DFT results

Formula & Space group & System & Theory & Result \\
\hline
Eu2HgTl & Fm-3m & - & r²SCAN+rVV10 & bulk modulus 43 GPa \\
Sr9Ca17BeO27 & R3m & - & G0W0 with spin-orbit coupling & calculated band gap 6.01 eV \\
LiSr4Si4N8F & P4nc & - & a calculation of Ce³⁺'s light (r²SCAN+U ΔSCF and a learned potential's force constants) & width of each of Ce³⁺'s two emission bands at 300 K 321 meV \\
ZnBe4Te5 & I-4 & neutral Te monovacancy, Te-rich & r²SCAN+rVV10 & defect formation energy 3.99 eV \\
Ba2YInTe5 & Cmc21 & - & DD-r²SCANH with spin-orbit coupling & excess of the least direct gap over the band gap by DD-r2SCANH 0.00 eV \\
SrIn2As2 & P63/mmc & - & r2SCAN & energy of formation -0.81 eV/atom \\
LuAsSe & Pnma & (100) surface & r²SCAN+rVV10 & surface energy 0.58 J/m2 \\
Sr8Ca15YSb16 & Cm & - & HSEsol & volume 35.2 Å³/atom \\
Li2SiOS2 & Cmc21 & - & r2SCAN & density 1.98 g/cm³; energy above competing phases 39 meV/atom; cohesive energy 4.49 eV/atom \\
Zr3Cd3O & Fd-3m & - & r²SCAN+rVV10 & volume 18.2 Å³/atom \\
FeGe2 & I4/mcm & - & PBEsol & mean surface energy of the equilibrium shape 1.38 J/m²; flatness of the equilibrium shape 1.11; elongation of the equilibrium shape 1; sphericity of the equilibrium shape 0.94; formation energy of a 5 nm particle -0.004 eV per atom \\
Fe8PtGa7Te8O48 & P312 & - & HSE06 & density 6.33 g/cm³; energy above competing phases 77 meV/atom \\